Computed values

1. Ni3Sn4 [C2/m], +1% biaxial strain in the (001) plane: PBE atomic volume 18.6 Å3/atom; vs experiment: unstrained Ni3Sn4 (C2/m): volume = 17.86 Å³/atom (diffraction)
2. fluorite-type Al2Cu [Fm-3m], -3% biaxial strain in the (001) plane: LDA lowest q = 0 optical phonon frequency ν_opt (minus sign if imaginary) 267.4 cm-1
3. Ge5Si3 [P3m1], +2% biaxial strain in the (0001) plane: AM05 total energy per atom referenced to zero strain 9.841 meV per atom, mean biaxial stress (tension positive) 3.441 GPa
4. Ta4GeC3 [P-43m], +1.5% uniaxial strain along [001]: PET-OMAD-S (machine-learned potential) total energy per atom referenced to zero strain 1.476 meV per atom, uniaxial stress (tension positive) 1.464 GPa